Calculated properties

monoclinic Sc2GaAlS5O (Cm); DFT-PBEsol; mean distance between the Sc site and its first-shell neighbors: 2.479 Å
MgCu4Sn (F-43m), +2% uniaxial strain along [110]; DFT-r2SCAN; computed band-gap energy: 0.00 eV
alpha-SnO, (001) in-plane biaxial strain of +2.4%; PBE+D3(BJ); strain perpendicular to the (001) plane: -1.775 %
trigonal MnZnO2 (P3m1); MACE-MPA-0 (machine-learned potential) (remark: not the ground state); cell volume per atom: 13.2 A^3/atom
TiHf2S6, ultrathin sheet; RPBE; electron affinity (EA): 5.43 eV
tetragonal Mo4FeCoB4 (P4/m); DFT-PBE; density of states within about 0.2 eV of the Fermi energy: 0.567 states/eV per atom; spin polarization P close to the Fermi level: -18.35 %; largest local spin magnetic moment μ_spin: 1.818 μB
SrIn2Ag (P4/mmm); PET-OMat-S (machine-learned potential); incompressibility: 38 GPa
orthorhombic HfGeTe4 (Cmc21); PBE+D3(BJ); unit cell dimension a: 3.961 Å; cell length b: 15.60 Å; length of lattice vector c: 10.88 Å; D_calc: 7.527 g/cm^3; average nearest-neighbour interatomic distance: 2.739 Å; shortest Hf–neighbor distance in the first coordination shell: 2.799 Å [observed: a = 3.979, b = 15.953, c = 10.973 Å (290 K, diffraction, on the paper's own axes), density = 7.35 g/cm³ (orthorhombic, 113 K, X-ray density)]